Computed values

Formula, Space group, Case, Method, Remark, Result, observed
LiAu3, Pm-3m, -, revPBE, doubtful, electronic density of states near the Fermi level (within about 0.2 eV) 0.249 states/eV per atom, -
Fe-Co-Pt compound FeCoPt, No. 156, "(11-20) slab, 6.6 Å thick film", DFT-PBEsol, -, electronic density of states near the Fermi level (within about 0.2 eV) 1.097 states/eV per atom; spin polarization near the Fermi level -56.16 %; maximum spin magnetic moment on a single atom 2.981 μB, -
manganese platinum antimonide MnPtSb, No. 216, "(110) slab, 4.4 Å thick film", BLYP, -, electronic density of states near the Fermi level (within about 0.2 eV) 0.695 states/eV per atom; spin polarization near the Fermi level 57.77 %; maximum spin magnetic moment on a single atom 3.903 μB, -
hafnium cobalt nickel silicide HfCoNiSi₂, No. 119, "(100) slab, 5.6 Å thick film", DFT (LDA), -, electronic density of states near the Fermi level (within about 0.2 eV) 0.966 states/eV per atom; maximum spin magnetic moment on a single atom 0.002 μB, -
GePdPtSi, No. 11, "(010) slab, 5.4 Å thick film", DFT-PBEsol, -, electronic density of states near the Fermi level (within about 0.2 eV) 0.441 states/eV per atom, -
Co, Fm-3m, -, DFT-PBEsol, -, electronic density of states near the Fermi level (within about 0.2 eV) 1.139 states/eV per atom; ⟨v_F⟩ 3.766 10⁵ m/s; spin polarization near the Fermi level -74.10 %; maximum spin magnetic moment on a single atom 1.631 μB, "Co (cubic close-packed (fcc), nanocrystalline, Fm-3m): ordered moment 1.8 μB (film, 21.6 nm, for Co, 300 K, SQUID magnetometry)"
Mg-Ag-La compound MgAg₂La, No. 225, "(110) slab, 10.1 Å thick film", r2SCAN+D4, -, electronic density of states near the Fermi level (within about 0.2 eV) 0.740 states/eV per atom, -
SrNi2As2, I4/mmm, "(101) surface, 11.4 Å film", RPBE, -, electronic density of states near the Fermi level (within about 0.2 eV) 0.625 states/eV per atom, -
LiMg2Ag, Fm-3m, "(110) surface, 7.1 Å film", r2SCAN+rVV10, -, electronic density of states near the Fermi level (within about 0.2 eV) 0.502 states/eV per atom, -
lanthanum iridium silicide LaIrSi₃, No. 107, "(100) slab, 4.3 Å thick film", DFT-PBEsol, -, electronic density of states near the Fermi level (within about 0.2 eV) 0.647 states/eV per atom, -
Hf-Pt-Cu compound Hf₂PtCu, -, "slab cut parallel to the (110) plane, ~9 Å thick, outermost Cu replaced by Mn", DFT-PBE, -, electronic density of states near the Fermi level (within about 0.2 eV) 0.827 states/eV per atom, -
ReCoB, -, "(100) film, about 8 Å thick, with Pd for the outermost Co", DFT (LDA), -, electronic density of states near the Fermi level (within about 0.2 eV) 0.671 states/eV per atom, -